{"formula": "Si3C5", "sg": "Cm, no. 8", "case": "2D sheet, 1L", "xc": "DFT (LDA)", "remark": "doubtful", "conduction band minimum below the vacuum level [eV]": 4.46}
{"formula": "1T-platinum(IV) selenide", "case": "2D sheet, 1L", "xc": "optB88-vdW", "conduction band minimum below the vacuum level [eV]": 4.60}
{"formula": "rutile TiO2", "sg": "P42/mnm", "case": "(100) surface, 11.5 Å film", "observed": "TiO2 (rutile, P42/mnm): electron affinity = 3.9 eV (approximate)", "xc": "DFT-r2SCAN", "conduction band minimum below the vacuum level [eV]": 5.51}
{"formula": "MgZnO2(10-10) surface", "sg": "R-3m, no. 166", "case": "5.2 Å slab", "xc": "DFT-PBEsol", "conduction band minimum below the vacuum level [eV]": 3.42}
{"formula": "In2GaPAs2(0 1 0) surface", "sg": "Cm, no. 8", "case": "4.2 Å slab", "xc": "revTPSS", "conduction band minimum below the vacuum level [eV]": 3.54}
{"formula": "scheelite-type yttrium vanadate(0 0 1) surface", "sg": "I4_1/a, no. 88", "case": "11.3 Å slab", "xc": "revPBE", "conduction band minimum below the vacuum level [eV]": 4.34}
{"formula": "SnSiGe2", "sg": "P3m1", "case": "(11-20) surface, 6.1 Å film, hydrogen-capped", "xc": "DFT (LDA)", "conduction band minimum below the vacuum level [eV]": 3.37}
{"formula": "Ge2AsP", "case": "2D sheet", "xc": "HSEsol", "remark": "doubtful", "conduction band minimum below the vacuum level [eV]": 3.69}
{"formula": "lanthanum yttriate (LaYO3)", "sg": "P3m1, no. 156", "case": "(11-20) facet, 5.7 Å slab", "xc": "DFT-PBE", "conduction band minimum below the vacuum level [eV]": 1.39}
{"formula": "hafnium zirconate (HfZrO4)", "sg": "P2_1, no. 4", "case": "(1 0 0) facet, 15.1 Å slab", "xc": "DFT-PBEsol", "conduction band minimum below the vacuum level [eV]": 3.60}
{"formula": "tungsten(IV) sulfide (WS2)", "case": "2D sheet", "xc": "DFT (LDA)", "conduction band minimum below the vacuum level [eV]": 4.29}
{"formula": "SnGeO4", "sg": "P-421m", "case": "(001) surface, 18.3 Å film", "xc": "RPBE+D3", "conduction band minimum below the vacuum level [eV]": 5.41}
{"formula": "Al2TeSe", "case": "2D sheet", "xc": "PBE0@PBE", "remark": "doubtful", "conduction band minimum below the vacuum level [eV]": 3.07}
{"formula": "boron nitride (BN)", "case": "2D sheet", "xc": "PBE0+D4", "conduction band minimum below the vacuum level [eV]": 0.68}
{"formula": "Na2ZnGeO4(0 1 0) surface", "sg": "C222_1, no. 20", "case": "7.7 Å slab", "xc": "PBEsol+D3", "conduction band minimum below the vacuum level [eV]": 2.51}
{"formula": "SiGe(11-20) surface", "sg": "P-6m2, no. 187", "case": "5.9 Å thick hydrogen-passivated film", "xc": "PBEsol0", "conduction band minimum below the vacuum level [eV]": 2.55}
{"formula": "Sn2GeSSe5", "case": "2D sheet", "xc": "revPBE+D3(BJ)", "remark": "doubtful", "conduction band minimum below the vacuum level [eV]": 5.27}
{"formula": "NaLi2Sc3N3Cl3(0 1 0) surface", "sg": "Cm, no. 8", "case": "15.0 Å slab", "xc": "HSEsol", "conduction band minimum below the vacuum level [eV]": 1.74}
{"formula": "Sr3P4(0 1 0) surface", "sg": "Fdd2, no. 43", "case": "4.3 Å slab", "xc": "DFT-r2SCAN", "conduction band minimum below the vacuum level [eV]": 1.67}
{"formula": "zinc-blende gallium monophosphide(1 1 0) surface", "sg": "F-43m, no. 216", "case": "9.7 Å slab", "observed": "electron affinity = 3.74 eV ((110) face, photoemission ionisation energy less the band gap)", "xc": "DFT-PBE", "conduction band minimum below the vacuum level [eV]": 4.28}
{"formula": "InGaSe2", "sg": "P-3m1, no. 164", "case": "2D sheet, 2L", "xc": "PBE+D3(BJ)", "conduction band minimum below the vacuum level [eV]": 4.61}
{"formula": "Ge2N2O(0 1 0) surface", "sg": "Cmc2_1, no. 36", "case": "8.8 Å slab", "xc": "DFT-PBE", "conduction band minimum below the vacuum level [eV]": 4.93}
{"formula": "CaGaGeH(11-20) surface", "sg": "P3m1, no. 156", "case": "6.2 Å slab", "xc": "HSE06@PBE", "conduction band minimum below the vacuum level [eV]": 3.42}
{"formula": "MgZn2O3(0 1 0) surface", "sg": "Imm2, no. 44", "case": "19.4 Å slab", "xc": "DFT-PBEsol", "conduction band minimum below the vacuum level [eV]": 4.72}
{"formula": "chalcopyrite CuInSe2", "sg": "I-42d", "case": "(110) surface, 4.1 Å film", "observed": "CuInSe2 (chalcopyrite, I-42d): electron affinity = 4.58 eV (300 K)", "xc": "HSEsol", "conduction band minimum below the vacuum level [eV]": 3.81}
{"formula": "HfSSe", "sg": "P3m1, no. 156", "case": "2D sheet, 3L", "xc": "DFT (LDA)", "remark": "doubtful", "conduction band minimum below the vacuum level [eV]": 5.63}
{"formula": "tungsten(IV) telluride (WTe2)", "case": "2D sheet", "xc": "DFT-PBEsol", "conduction band minimum below the vacuum level [eV]": 3.57}
{"formula": "Cs2BrI(1 1 0) surface", "sg": "P4/mmm, no. 123", "case": "9.3 Å slab", "xc": "DFT-PBE", "conduction band minimum below the vacuum level [eV]": 1.42}
{"formula": "CaF2", "sg": "Pmc21", "case": "(010) surface, 8.3 Å film", "xc": "DFT-PBE", "conduction band minimum below the vacuum level [eV]": 2.28}
{"formula": "Sn4Se5S3", "sg": "Cm, no. 8", "case": "2D sheet, 1L", "xc": "HSE06@PBE", "remark": "doubtful", "conduction band minimum below the vacuum level [eV]": 5.16}
{"formula": "wurtzite lithium chloride(10-10) surface", "case": "10.2 Å slab", "xc": "DFT-PBE", "conduction band minimum below the vacuum level [eV]": 1.72}
{"formula": "Sc4AlInN6", "sg": "C2/m", "case": "(010) surface, 9.4 Å film", "xc": "DFT (LDA)", "conduction band minimum below the vacuum level [eV]": 2.92}